Simulation summary

When C7H6N4Se3 (P-1) is calculated with HSE06+D3, the density is 2.354 g/cm³, the mean distance to the nearest neighbour is 1.320 Å, the lattice constant a is 8.149 Å, the lattice constant b is 8.388 Å, the lattice constant c is 8.748 Å and the mean distance from the Se site to its first shell of neighbours is 2.109 Å. We ran HLE17 on hexagonal C40 Si2Ti (P = 3 GPa) and found that its density of states within about 0.2 eV of the Fermi level is 0.433 states/eV per atom. When intermetallic PtAuNiGa (P4/nmm) is calculated with HISS, the density of states within about 0.2 eV of the Fermi level is 0.281 states/eV per atom. When intermetallic Mg3Pt2Cd2 (R-3m) (using the Mg3Pt2In2 cell parameters) is calculated with optPBE-vdW, the density of states within about 0.2 eV of the Fermi level is 0.369 states/eV per atom. We ran rMGGAC on B2 SrTe (P = 1 GPa) and found that its hole mass (harmonic mean over directions) is 0.304 m_e and its median energy of the optical transitions is 5.420 eV. We ran r2SCAN meta-GGA on intermetallic Pd2In3 (P63/mmc) and found that its volume is 21.4 Å³/atom. We ran r²SCAN0 on ZnIn2Se4 (zinc indium selenide) (R3m) and found that its theoretical band gap is 1.57 eV. Experimentally, ZnIn2Se4 (I-4) has a band gap of 1.82 eV. When intermetallic FePd2Ni6 (C2/m) is calculated with DFT (PBEsol), the density of states within about 0.2 eV of the Fermi level is 1.132 states/eV per atom, the spin polarisation near the Fermi level is -71.86 % and the largest spin moment on one atom is 2.943 μB. When LuNbSe4 (lutetium niobium selenide) (C2/c) (-0.5% (001) biaxial strain) is calculated with r2SCAN meta-GGA, the lattice constant a is 8.035 Å, the lattice constant b is 13.95 Å, the lattice constant c is 6.417 Å, the density is 6.709 g/cm³, the mean distance to the nearest neighbour is 2.570 Å and the shortest distance from Se to its first shell of neighbours is 2.439 Å. We ran r2SCAN meta-GGA on Cs2AuAs (cesium gold arsenide) (Cmcm) and found that its electron effective mass is 0.42 m_e. When intermetallic Ta4Cu5 (I4/mmm) is calculated with PET-OMat-S (machine-learned potential) (remark: without LO-TO splitting), the highest zone-center phonon is 206 cm-1. We ran HSE06+D3 on InS (indium sulfide) (P63/mmc) and found that its theoretical smallest direct gap is 1.824 eV and its hole mass (harmonic mean over directions) is 0.434 m_e. Experiment gives InS (orthorhombic, Pnnm) a smallest direct gap of 2.58 eV (single crystal, 10 K, optical absorption). When hexagonal Mg2Ni (+0.75% [11-20]/[1-100] shear strain) is calculated with DFT (PBEsol), the density of states within about 0.4 eV of the Fermi level is 0.499 states/eV per atom, the energy relative to the unstrained cell is 0.118 meV/atom and the shear stress is 0.306 GPa. When PdPt2Sb2 (palladium platinum antimonide) (R-3m) (ε_[11-20] = +2%, uniaxial) is calculated with SG4, the density of states within about 0.2 eV of the Fermi level is 0.365 states/eV per atom, the energy relative to the unstrained cell is 1.201 meV/atom and the uniaxial stress, positive in tension is 0.995 GPa. When Hf4Se5Te5Ti (P3m1) (ε_[1-100] = +0.75%, uniaxial) is calculated with HSE06 hybrid DFT, the density of states within about 0.4 eV of the Fermi level is 0.177 states/eV per atom. When YGaO3 (yttrium gallium oxide) (Pm-3m) is calculated with r2SCAN meta-GGA, the hole mass (harmonic mean over directions) is 0.819 m_e. We ran optB88-vdW on 6H-CSi and found that its theoretical smallest direct gap is 3.275 eV. As measured, CSi (cubic, F-43m) has a smallest direct gap of 6.0 eV (300 K). We ran DFT (PBEsol) on intermetallic Fe4PtNi (P6/mmm) (+2% (0001) biaxial strain) (remark: doubtful) and found that its magnetocrystalline anisotropy (positive for an easy axis) is -0.233 meV/atom and its magnetocrystalline anisotropy per volume (positive for an easy axis) is -3.154 MJ/m³. When Cs2PbHgCl6 (cesium lead mercury chloride) (Fm-3m) (ε_[111] = -1.2%, uniaxial) is calculated with r2SCAN meta-GGA (remark: doubtful), the electron effective mass is 0.29 m_e. When Sn4Si3 (tin silicide) (R3m) (+2% (0001) biaxial strain) is calculated with r2SCAN meta-GGA, the theoretical band gap is 0.00 eV. We ran r2SCAN meta-GGA on Mg3HgZn4Te8 (P3m1) and found that its theoretical smallest direct gap is 1.050 eV. When calcite-type BInO3 (R-3c) (ε_[1-100] = -1%, uniaxial) is calculated with r2SCAN meta-GGA, the energy relative to the unstrained cell is 0.834 meV/atom and the uniaxial stress, positive in tension is -2.360 GPa. We ran HSE06 hybrid DFT on C8CrTa4WZr2 (P-1) (+3% (001) biaxial strain) and found that its theoretical band gap is 0.00 eV. We ran DFT (PBEsol) on Na2InGaS4 (sodium indium gallium sulfide) (Amm2) and found that its volume is 24.5 Å³/atom.